Within PBE, Be₃La₂As₄ (P-6m2) is found to have a volume of 24.5 Å³ per atom.

Within PBEsol, In3GaP3As (R3m) is found to have a lattice constant a of 4.115 Å and a lattice constant c of 40.47 Å.

Within SCAN, the Sn_Al defect (4-fold site) in Al₂CS (P3m1) (1 of 18 replaced) is found to have a calculated widest gap near the Fermi level of 1.057 eV and a calculated gap between filled and empty levels of 0.250 eV.

Within SevenNet-0 (machine-learned potential), a neutral O vacancy in CaCuO2 (P4/mmm) (32-atom cell, from the pure elements) is found to have a defect formation energy of 2.04 eV.

Within PBEsol, Ba₂FeNbO₆ (P4/mmm) (remark: not the ground state) is found to have a lattice constant a of 3.998 Å and a lattice constant c of 8.240 Å.

Within HSE06@PBE, ordered Cs₀.₅K₀.₅Br(11-20) surface (R-3m) (d_slab = 5.0 Å) is found to have an ionization potential of 6.55 eV.

Within PBE+D3(BJ), La₂GaAlO₆(11-20) surface (R-3) (d_slab = 5.4 Å) is found to have an ionization potential of 5.86 eV.

Cl substituting for O (site 2 of 3) in CrO3 (Ama2) (1 in 24) was studied in PBE+D3(BJ), where its substitution energy equals 0.73 eV.

Within PBEsol, the neutral V_B defect (site 1 of 2) in CrFeB₄ (P-6m2) (supercell size: 24 atoms) (remark: doubtful) is found to have a net spin moment of the cell of 1.634 μB.

Within PBE+D3(BJ), a two-dimensional crystal of ordered W₀.₅Mo₀.₅Se₂ (C2/m) (1 ML) is found to have a cleavage energy of 0.57 J/m².

Within HSE06@PBE, ordered GaTe₀.₅Se₀.₅ (P-6m2) is found to have a calculated widest gap near the Fermi level of 0.759 eV and a calculated gap between filled and empty levels of 0.759 eV. When GaTe0.5Se0.5 (alloy, monoclinic, C2/m) is measured, the band gap is 1.8 eV (nanostructure, photoluminescence).

The Zn_Cr defect in InCrO₂Cl₂ (Pmm2) (1 of 4 replaced) was studied in LDA, where its net spin moment of the cell equals 8 μB and its largest spin moment on one atom equals 2.842 μB.